DFT results

Ba3Mg2As4 in C2/m, no. 12 (P = 3 GPa) was studied in PBEsol, where its volume equals 27.0 Å³/atom.
CaMgPH in R-3m, no. 166 was studied in HSE03, where its volume equals 18.6 Å³/atom.
Within PET-OMat-S (machine-learned potential), Cd5Sn3Se8 in R-3m (+3% biaxial strain in the (0001) plane) is found to have a volume of 26.0 Å³/atom.
Within LDA, PtNi2Al in I-4m2, no. 119 is found to have a volume of 12.0 Å³/atom.
Cd3Hg2Te5 in I-4m2, no. 119 was studied in PET-OMat-S (machine-learned potential), where its volume equals 36.6 Å³/atom.
Within PBEsol, CsRbHfCl2I4 in Cm, no. 8 is found to have a volume of 37.8 Å³/atom.
TlHBr in Immm, no. 71 was studied in r2SCAN, where its volume equals 32.5 Å³/atom.
CGe3Si in Imm2, no. 44 was studied in PET-OMAD-S (machine-learned potential), where its volume equals 17.4 Å³/atom.
Within mBEEF, HfPdCuIn in F-43m, no. 216 is found to have a volume of 16.6 Å³/atom.
GeSnSSe in R-3m, no. 166 was studied in HSE03, where its volume equals 23.3 Å³/atom.
Experimentally, unstrained TiSe2 (P-3m1) has a volume of 21.80 Å³/atom (diffraction). titanium(IV) selenide in P63mc, no. 186 (biaxially strained by +0.8% in the (0001) plane) was studied in r2SCAN+D3(BJ), where its volume equals 22.5 Å³/atom.
Within rev-vdW-DF2, YAsTe in P4/nmm, no. 129 (P = 4.5 GPa) is found to have a volume of 23.4 Å³/atom.